Simulation summary

formula & space group & system & observed & functional & remark & result \\
\hline
cubic Rb2AgFeF6 & Fm-3m & Hg substitutional on Ag (Hg_{Ag}), site fraction 1/4 & - & revTPSS & not the ground state; doubtful & total spin moment ms of the cell 19 μB \\
triclinic Ga8PGeAs5Sb & P1 & dopants far apart & - & SG4 & doubtful: it includes the strain energy of another functional's geometry & pair binding energy (negative = bound) -0.168 eV \\
Hf2TiGeO8 & P2 & neutral Ti interstitial, 36-atom cell & - & SCAN+rVV10 & - & total spin moment ms of the cell 2 μB; maximum spin magnetic moment on a single atom 0.866 μB \\
(001)-oriented monoclinic Pd2NiTe4 surface & C2/m & 11.6 Å thick & - & PBEsol & - & electron work function 4.71 eV \\
rhombohedral Sc3Zr5N8 & R-3m & neutral Sc vacancy (V_{Sc}), 32-atom cell, chemical potentials of the pure elements & - & r2SCAN & - & formation enthalpy 4.00 eV \\
orthorhombic MoSeTe & Imm2 & S substitutional on Se (S_{Se}) (site 2 of 2), site fraction 1/8 & - & HSE06 & - & calculated maximum bandgap in the neighbourhood of the Fermi energy 1.167 eV; calculated HOMO-LUMO energy gap ΔEHL 1.167 eV \\
orthorhombic Ta13Mo3 & Amm2 & - & - & HSE12s & - & N(E) within ~0.4 eV of EF 0.963 states/eV per atom \\
(10-10)-oriented trigonal SrSiV2O8 surface & P-3 & 4.6 Å thick & - & BEEF-vdW & doubtful: it includes the strain energy of another functional's geometry & surface energy γ 0.82 J m-2 \\
monoclinic ordered RbKAgAs0.75P0.25 & Cm & - & - & HSE06 & - & cell volume per atom 31.6 Å^3/atom \\
InFeTa2O8 & Cm & - & - & r2SCAN & - & density 6.723 g/cc; mean nearest-neighbour distance 1.929 Å; lattice constant a 12.94 Å; length of lattice vector b 3.872 Å; c 6.820 Å; conventional unit-cell parameter β 107.3 degrees \\
monoclinic Li2LaYTe4 & P2/m & - & - & HSE06 & - & calculated maximum bandgap in the neighbourhood of the Fermi energy 1.652 eV; calculated HOMO-LUMO energy gap ΔEHL 1.652 eV \\
SbPS3 & Pmn21 & - & - & HSE06+D3(BJ) & - & calculated energy band gap 1.32 eV \\
RbO4I & I41/a & - & volume = 19.04 Å³/atom (diffraction) & PBEsol & - & cell volume per atom 19.2 Å^3/atom \\
hexagonal pentatitanium trisilicide (Ti5Si3) & P6_3/mcm & In substitutional on Ti (In_{Ti}) (15-fold site), site fraction 1/20 & - & HSE06 & - & substitutional energy 2.02 eV \\
VNi2Si3 & P-4m2 & - & - & PBEsol+DMFT & - & calculated energy band gap 0.00 eV \\
(110)-oriented monoclinic Pd5Ge surface & C2/m & 13.3 Å thick & - & r2SCAN & - & N(E) within ~0.2 eV of EF 0.569 states/eV per atom \\
monoclinic CaV2O5 & P2_1/m & - & - & PBEsol & doubtful: it relaxed to a cell whose proportions differ from the given one's by over 8% & calculated maximum bandgap in the neighbourhood of the Fermi energy 2.466 eV; calculated HOMO-LUMO energy gap ΔEHL 0.427 eV \\
tetragonal Fe5Si & P4/mmm & As substitutional on Si (As_{Si}), site fraction 1/4 & - & PBEsol & - & lattice constant a 2.809 Å; c 8.230 Å; ⟨d⟩ from the doped site to its 8 NNs 2.397 Å; volume change per atom 1.315 % \\
monoclinic Cu2ZnSnO4 & C2/m & - & - & r2SCAN+D3(BJ) & - & calculated maximum bandgap in the neighbourhood of the Fermi energy 0.776 eV; calculated HOMO-LUMO energy gap ΔEHL 0.776 eV \\
monoclinic ordered PbHf0.5Ti0.5O3 & Cm & neutral O vacancy (V_{O}) (site 1 of 4), 30-atom cell, chemical potentials of the pure elements & - & HSE06 & doubtful: it includes the strain energy of another functional's geometry & formation enthalpy 4.65 eV \\
(100)-oriented orthorhombic TiPdAu2 surface & Pmmn & 9.4 Å thick & - & r2SCAN & - & electron work function 4.84 eV \\
hexagonal tricopper silicide (Cu3Si) & P6_3/mmc & (0001) facet, 4.1 Å thick & - & r2SCAN+D4 & doubtful & N(E) within ~0.2 eV of EF 0.424 states/eV per atom \\
tetragonal SnTiO3 & P4mm & - & - & PET-MAD-S 1.6+D3(BJ) (machine-learned potential) & - & VRH shear modulus G 38.80 GPa; Young's modulus E in the Hill approximation 96.69 GPa; elastic stiffness constant C11 174.4 GPa; elastic stiffness constant C12 78.96 GPa; elastic stiffness constant C13 45.97 GPa; elastic stiffness constant C33 45.06 GPa \\
GeI2 & R-3m & sheet, 2 layers & - & HSE06 & - & conduction-band effective mass 0.22 m_e \\